Benchmark for CeSF (P4/nmm)

Band gap: calculated: OFR2 0.00 eV; HSE06 hybrid DFT 2.02 eV; DFT (PBE) 0.00 eV; MS-PBEl 0.00 eV; mTASK 0.00 eV; r2SCAN+SOC 0.00 eV; PBEsol+SOC 0.00 eV; vdW-DF2 0.00 eV; LDA (VWN) 0.00 eV; DFT (PBEsol) 0.00 eV; r2SCAN meta-GGA 0.00 eV; DFT-LDA 0.00 eV | lab: 2.08 eV (optical gap, at an unstated temperature, by optical spectroscopy); 2.3 eV (optical gap, tetragonal, PbFCl type, diffuse reflectance)
Density: calculated: DFT (PBEsol) 6.111 g/cm³; DFT (PBE) 5.73 g/cm³; r2SCAN meta-GGA 5.72 g/cm³ | lab: 5.678 g/cm³ (tetragonal PbFCl type, X-ray density); 5.62 g/cm³ (tetragonal PbFCl type, 298 K, directly measured, not X-ray)